Computed values

Q: What does r2SCAN give for Ir2NiPtCu6 (space group Pm) (remark: doubtful: it includes the strain energy of another functional's geometry)?
A: The formation energy from the elements is 0.0 eV per atom.

Q: What does mBEEF give for SrAg2Al (space group Cmcm) (remark: doubtful: it includes the strain energy of another functional's geometry)?
A: The formation energy from the elements is -0.3 eV per atom.

In experiments on NbN (P63/mmc), the volume is 10.55 Å³/atom (diffraction).
Q: What does r2SCAN give for anti-NiAs-type niobium mononitride?
A: The cell volume per atom is 11 Å^3/atom.

Task: estimate the LDA (VWN) result for LiLuPdSi (space group F-43m).
Answer: me* 0.42 m0

Q: What does PBEsol give for K2InGaS4 (space group P1) (2 + 2 superlattice) (remark: doubtful: the cells may differ in a second way, such as a distortion that only some of them made, so their differences needn't come from the stated change)?
A: The me* is 0.39 m0.

Q: What does r2SCAN give for HfMn2AsP (space group P4/mmm) (superlattice with 1/1 periodicity)?
A: The computed bandgap is 0.0 eV.

Q: What does PBEsol give for Ni2Au (space group P-3m1)?
A: The cell volume per atom is 13 Å^3/atom.

Task: estimate the r2SCAN result for SrMg2Au (space group Cmcm).
Answer: formation energy from the elements -0.5 eV per atom

Task: estimate the optPBE-vdW result for Au2MnRhS4 (space group P2/c) (superlattice with 2/2 periodicity).
Answer: DOS within ~0.4 eV of EF 0.420 states/eV per atom, spin polarisation of the electronic states near the Fermi level -71.65 % and largest atomic spin magnetic moment 1.932 Bohr magnetons

Q: What does r2SCAN give for Mg4Co2Zn3Cd3 (space group R-3m) (superlattice with 1/1 periodicity) (remark: doubtful)?
A: The formation energy from the elements is 0.0 eV per atom.

Q: What does HSE06 give for ordered PdAl0.5Ga0.5 (space group P4/mmm) (superlattice with 1/1 periodicity)?
A: The computed bandgap is 0.0 eV.

Q: What does PBEsol give for YScTi4Co2 (space group Pm) (1 + 1 superlattice)?
A: The formation energy from the elements is -0.2 eV per atom.